When Cd2O3Sr [C2/m, #12] is calculated with r²SCAN, the B0 is 124 GPa.
When SiY4Zr [C2/m, #12] is calculated with r²SCAN, the net spin moment is 0.0 μ_B/atom.
When Ga2O6Ru [C2/m, #12] is calculated with r²SCAN, the density is 5.19 g/cm³, the energy relative to the most stable decomposition products is 270 meV atom⁻¹ and the cohesive energy Ec is 4.52 eV/atom.
We ran r2SCAN, at 300 K with vibrations on strontianite (SrCO3) [Pnma] and found that its vibrationally corrected r²SCAN volume at 300 K is 13.19 Å^3/atom. Experiment gives it a volume of 12.76 Å³/atom (diffraction).
We ran r2SCAN+rVV10 on HfN3SnY [P3m1, #156] and found that its cell volume per atom is 15 Å^3/atom.
We ran r2SCAN+rVV10 on Cu18O15Zn2 [I-4, #82] and found that its net spin moment is 0.0 μ_B/atom.
We ran HSE06 on SV [P6_3/mmc, #194] and found that its calculated Eg^dir is 2.76 eV.
We ran r2SCAN+U+rVV10 on SmCu3ScTc3O12 [R-3] and found that its ΔEf is -2.0 eV/atom.
When Bi2Sn2Te5 [P-3m1, #164] is calculated with r2SCAN+rVV10, the G is 22 GPa and the elastic modulus is 55 GPa.
We ran r²SCAN on Rb4KBaMg8Ga8(NO)F48·2H2O [P1, #1] and found that its net spin moment is 0.0 μ_B/atom.
When Ac2O2Se [Pnma, #62] is calculated with r2SCAN+rVV10, the net spin moment is 0.0 μ_B/atom.
We ran r2SCAN+rVV10 on GeIn2Se5 [Cmc2_1, #36] and found that its ΔEf is -0.5 eV/atom.
We ran HSE06 on FeNaO2 [P4_12_12, #92] and found that its net spin moment is 0.0 μ_B/atom. In the lab, FeNaO2 (R-3m) shows a saturation moment per atom of 1.25 μB (in a saturating field, pulsed-field magnetization to 25 T).
When NbP2 [C2/m, #12] is calculated with r²SCAN, the G is 111.2 GPa and the elastic modulus is 271 GPa.
We ran r²SCAN on Ga2RhV [Fm-3m, #225] and found that its ΔEf is -0.5 eV/atom.
We ran r²SCAN on a GaMn(213) slab [I4_1/amd, #141] and found that its surface energy γ is 1.4 J m-2.
We ran r²SCAN on EuTiCr3As5 [P-6m2] and found that its density is 6.48 g/cm³, its energy relative to the most stable decomposition products is 9 meV atom⁻¹, its cohesive energy Ec is 3.89 eV/atom and its DOS(EF) is 0.24 per eV per atom.
When CrMoSi [Pnma, #62] is calculated with r²SCAN, the ΔEf is -0.2 eV/atom.
We ran r2SCAN+rVV10 on Mn2Sb4Zn3 [Pm, #6] (remark: the magnetic order is undecided) and found that its net spin moment is 0.9 μ_B/atom.
When CO5Zn3 [P2_1, #4] is calculated with r2SCAN+rVV10, the ΔEf is -1.6 eV/atom.
We ran r2SCAN+U+rVV10 on Cu2O4Ti [C2/c, #15] and found that its ΔEf is -1.8 eV/atom.
When an As2CuF12O8S4(021) slab [P2_1/c, #14] is calculated with r2SCAN+rVV10, the surface energy γ is 0.2 J m-2.
We ran r²SCAN on HfNb2O5 [P-1] and found that its cell volume per atom is 14 Å^3/atom.
We ran r²SCAN on AlB2Fe2 [I4_1/amd, #141] and found that its energy of the lowest non-altermagnetic order relative to the lowest altermagnetic order is -69.5 meV per magnetic atom.